Simulation summary

We ran r2SCAN meta-GGA on LiNiAl<sub>4</sub>As<sub>2</sub> (R-3m, #166) and found that its shear modulus is 38 GPa and its Young's modulus is 94 GPa.

We ran r2SCAN+rVV10 on a (100)-oriented In<sub>4</sub>Bi<sub>3</sub> surface (Cmcm, #63) and found that its work function is 4.27 eV.

We ran r2SCAN+rVV10 on Ag<sub>2</sub>HgCl<sub>4</sub> (Cmmm, #65) and found that its density is 5.64 g/cm³, its energy above competing phases is 15 meV/atom and its cohesive energy is 2.49 eV/atom.

We ran r2SCAN+rVV10, for the best-conducting or the mean polarisation on Sc3In2Te6 (C2/m) (remark: above a zero of ε1 at 0.58 eV that is too damped to count) and found that its energy of the lowest plasmon for the best-conducting or the mean polarisation is 15.21 eV.

We ran r2SCAN meta-GGA on Sc<sub>4</sub>TiC<sub>4</sub> (C2/m, #12) and found that its volume is 13.8 Å³ per atom.

We ran r2SCAN meta-GGA on PdH (Pbam, #55) and found that its volume is 8.9 Å³ per atom. When PdH (Fm-3m) is measured, the volume is 8.12 Å³/atom (diffraction).

We ran r2SCAN+rVV10 on GeSiAsP (R3m) and found that its formation energy is -0.05 eV per atom.

We ran r2SCAN meta-GGA on Zn<sub>4</sub>SeS<sub>3</sub> (I-42m, #121) and found that its density is 4.46 g/cm³, its energy above competing phases is 6 meV/atom and its cohesive energy is 3.10 eV/atom.

When LaNiAsO<sub>6</sub> (P6<sub>3</sub>22, #182) (temperature: 300) is calculated with Boltzmann equation in r2SCAN, the mean lattice thermal conductivity at 300 K by the Boltzmann equation in r2SCAN is 14.25 W/(m K), the lattice thermal conductivity in its worst direction at 300 K by the Boltzmann equation in r2SCAN is 11.93 W/(m K), the ratio of the best direction's lattice thermal conductivity to the worst's at 300 K by the Boltzmann equation in r2SCAN is 1.29, the mean width of the phonons, as a share of their frequency, at 300 K by the Boltzmann equation in r2SCAN is 0.65 % and the share of the lattice thermal conductivity that is tunnelling between modes at 300 K by the Boltzmann equation in r2SCAN is 1.69 %.

We ran DFT-LDA on MnB<sub>4</sub> (P2<sub>1</sub>/c, #14) and found that its bulk modulus is 303 GPa. In experiments on it, the bulk modulus is 254 GPa (monoclinic, Peierls-distorted, synchrotron powder X-ray diffraction in diamond anvil cell).

When MgZnNi3O8 (R-3m) is calculated with r2SCAN+U, the formation energy is -1.24 eV per atom.

When Sr<sub>4</sub>Si<sub>4</sub>C<sub>3</sub> (P2<sub>1</sub>, #4) (temperature: 400) is calculated with r2SCAN meta-GGA, the lattice thermal conductivity in its best direction at 400 K by the Boltzmann equation in r2SCAN is 0.88 W/(m K), the mean lattice thermal conductivity with one isotope of each element at 400 K by the Boltzmann equation in r2SCAN is 0.62 W/(m K), the share of the heat-carrying phonons' scattering that is by four-phonon collisions at 400 K by the Boltzmann equation in r2SCAN is 21.6 %, the free path beyond which half of the heat is carried at 400 K by the Boltzmann equation in r2SCAN is 6.1 nm, the lattice thermal conductivity along a at 400 K by the Boltzmann equation in r2SCAN is 0.88 W/(m K) and the lattice thermal conductivity along b at 400 K by the Boltzmann equation in r2SCAN is 0.49 W/(m K).

We ran revTPSS on Zr<sub>6</sub>RuOs<sub>2</sub> (I4/mmm, #139) and found that its net magnetic moment is 0.00 μB per atom.

When V<sub>2</sub>Mo<sub>2</sub>Fe<sub>2</sub>Si<sub>5</sub> (Ibam, #72) is calculated with DFT (PBEsol) (remark: the magnetic order is undecided), the largest atomic moment is 1.17 μB, the magnetisation is 0.00 T, the size of the spin polarisation at Fermi level is 0.00 % and the lead of parallel spins over the best other order is -2 meV per magnetic atom.

When PbSnGeTe3 (Cm) is calculated with r2SCAN meta-GGA, the density is 6.68 g/cm³, the energy above competing phases is 32 meV/atom and the cohesive energy is 3.04 eV/atom.

We ran r2SCAN+U on CaCu<sub>2</sub>O<sub>4</sub> (Pbcm, #57) and found that its density is 4.82 g/cm³ and its energy above competing phases is 22 meV/atom.

We ran r2SCAN meta-GGA on Sn<sub>17</sub>Ge<sub>2</sub> (P1, #1) and found that its volume is 35.2 Å³ per atom.

We ran r2SCAN, Reuss's bound at 300 K on PtHfO<sub>4</sub> (P2/c, #13) and found that its Reuss bulk modulus at 300 K by r2SCAN is 213.0 GPa.

When Sr11GaSb9 (Iba2) is calculated with r2SCAN+rVV10, the net magnetic moment is 0.00 μB per atom.

When TiGe<sub>2</sub> (P6<sub>2</sub>22, #180) is calculated with r2SCAN meta-GGA, the density is 6.77 g/cm³, the energy above competing phases is 62 meV/atom, the cohesive energy is 4.52 eV/atom and the states at Fermi level is 0.42 per eV per atom. Experimentally, TiGe2 (TiSi2 type, Fddd) has a density of 6.69 g/cm³ (X-ray).

When CaMgZn4Al4Ge4 (P3m1) is calculated with r2SCAN meta-GGA, the volume is 19.7 Å³ per atom.

When SmPaO4 (P4/mmm) is calculated with HSE06 hybrid DFT, the density is 9.37 g/cm³ and the energy above competing phases is 19 meV/atom.

We ran Boltzmann equation in r2SCAN+U, with Ra's mass set to 137.3 on Ra2U2O7 (Imma) (temperature: 600, mass of: Ra, mass: 137.3) (remark: without scattering by spins) and found that its lattice thermal conductivity along b at 600 K by the Boltzmann equation in r2SCAN+U, with one element's mass changed is 1.36 W/(m K) and its lattice thermal conductivity along c at 600 K by the Boltzmann equation in r2SCAN+U, with one element's mass changed is 1.33 W/(m K).

When Ge<sub>3</sub>P<sub>5</sub> (Cm, #8) is calculated with HSE06 hybrid DFT, the theoretical least direct gap is 1.55 eV and the density is 3.00 g/cm³.